Calculated properties

LuCuO2 in No. 166 by r2SCAN+U -> D_calc 7.74 g/cc, energy relative to the most stable decomposition products 24 meV/atom
Ga5Sb4P in I-4 by HSE06 -> calculated direct gap Eg^dir 1.06 eV
Cs2Pd3SnSe6 in R-3m, temperature: 300, bands: hse06, carriers: holes, doping: 19 by perturbation theory (r2SCAN) -> ε∞ (AMSET input) 7.5
Ni4SiB(101) in No. 125, ISPIN = 1 by r2SCAN -> surface energy 2.1 J/m2
chromium(IV) oxide in No. 61 by r2SCAN+U -> mean atomic volume 10 A^3/atom; vs experiment: CrO2 (P42/mnm): volume 9.50 Å³/atom (diffraction)
NaSmRhTaO6 in No. 11 by r2SCAN -> static k value 39
YNbN2 in No. 194 by r2SCAN -> direction-averaged CLTE at 300 K (full QHA with r2SCAN) 5.7 ppm/°C, percentage of the positive CTE contribution offset by negative-Grüneisen modes at 300 K (r2SCAN) 0.00 %, phonon thermal conductivity divided by linear expansion coefficient at 300 K from r2SCAN 14.52 MW/m
Sc2Si4O11 in No. 15 by r2SCAN -> ΔEf -3.3 eV atom⁻¹
Nd7Ru8O24 in No. 6 by r2SCAN (remark: 4f moments left out) -> net magnetic moment μ 0.3 μB per atom
Li4Ca3O5 in No. 166 by HSE06 -> calculated direct gap Eg^dir 6.09 eV
ordered MgTe0.5S0.5 in No. 194 by r2SCAN+rVV10 -> D_calc 4.00 g/cc, energy relative to the most stable decomposition products 103 meV/atom, crystal binding energy relative to isolated atoms 3.56 eV atom⁻¹
CdIn2Sn in P4/mmm by r2SCAN+rVV10 -> transport spin polarization (negative if minority spins dominate) 0.00 %, rms electron velocity at the Fermi level 14.09 10⁵ m/s, lowest intraband plasma frequency over all polarization directions 9.08 eV, electron mean free path–resistivity product λρ_0 8.5 10⁻¹⁶ Ω m², best-axis resistivity scaling figure of merit ρ0 × λ 8.4 10⁻¹⁶ Ω m², ρλ along the worst axis 8.5 10⁻¹⁶ Ω m²